PBE run on WNa4O5 [P4/n, tetragonal] finished: computed E_gap = 3.5 eV
r2SCAN run on Rb3Ru2Br9 [R3m] finished: magnetic moment per atom = 0.0 μB per atom
r²SCAN+U run on CsKVF7 [P21/m] (remark: the crystal is unstable) finished: energy cost of F2 loss = 2.06 eV per molecule
HSE06 run on MnLaSiN3 [Cm, monoclinic] finished: computed E_gap = 2.4 eV
r2SCAN run on CdBiNa3O5 [P-1, triclinic] finished: cell volume per atom = 13 Å^3/atom
r²SCAN+U run on WNiO4 [P-421m, tetragonal] finished: largest local moment = 1.68 Bohr magnetons, μ_0M = 0.00 T, energy advantage of parallel spin alignment over the best alternative arrangement = -1 meV per magnetic atom [experiment: WNiO4 (P2/c): ordered moment 2.25 μB (for Ni, by neutron diffraction, on a single crystal)]
r2SCAN run on PtHgCs2Cl6 [I4/mmm, tetragonal] finished: ΔE_f = -1.4 eV/atom
r2SCAN run on Li7PH4 [I4/mmm, tetragonal] finished: compression modulus = 33 GPa
r2SCAN run on BaCuScTe3 [Cmcm] finished: magnetic moment per atom = 0.0 μB per atom
r²SCAN+rVV10 run on La6MgInC2 [Fm-3m] finished: magnetic moment per atom = 0.0 μB per atom
HSEsol run on AgPN2 [I-42d, tetragonal] finished: computed lowest direct bandgap = 4.22 eV, density = 6.45 g/cm³, E_hull (compound itself excluded from the hull) = 111 meV atom⁻¹
r2SCAN run on LaMn3Ti4O12 [Im-3] finished: cell volume per atom = 11 Å^3/atom
HSE06 run on SnLa2S5 [Pbam, orthorhombic] finished: computed E_gap = 0.6 eV
r2SCAN run on NiK2P2 [Cmcm, orthorhombic] finished: E_hull (compound itself excluded from the hull) = -48 meV atom⁻¹
PBE run on LaBiB2O6 [Pc, monoclinic] finished: ΔE_f = -2.4 eV/atom
RPBE run on Fe2ScSi2 [I4/mmm, tetragonal], compare: elements finished: RPBE band gap = 0.00 eV
r2SCAN run on BeSiN2 [P212121, orthorhombic] finished: ΔE_f = -1.4 eV/atom
r2SCAN run on FeGa2 [Fmmm] finished: density = 6.70 g/cm³, cohesive energy E_c = 3.44 eV/atom, N(E_F) = 0.385 per eV per atom
HSE06 run on RbGeBr3 [Pna21, orthorhombic] finished: computed E_gap = 2.8 eV [experiment: RbGeBr3 (perovskite): band gap 2.74 eV]
PBE run on Ir2Zr2Si [C2/c, monoclinic] finished: cell volume per atom = 17 Å^3/atom
r²SCAN+rVV10 run on CdNa2S2 [Pnma, orthorhombic] finished: density = 3.16 g/cm³, E_hull (compound itself excluded from the hull) = 47 meV atom⁻¹, cohesive energy E_c = 3.01 eV/atom
HSE06, on the structure from HSE06 run on Cu2CaS2 [P-3m1, trigonal] finished: HSE06 electronic dielectric constant = 6.32
HSE06 run on TaTl3O4 [Imm2, orthorhombic] finished: magnetic moment per atom = 0.0 μB per atom
r²SCAN+rVV10 run on cubic SnK2Br6 [Fm-3m, cubic] finished: ΔE_f = -1.3 eV/atom [experiment: SnK2Br6 (P21/c): formation enthalpy -1214 kJ/mol (at 298 K, by solution calorimetry)]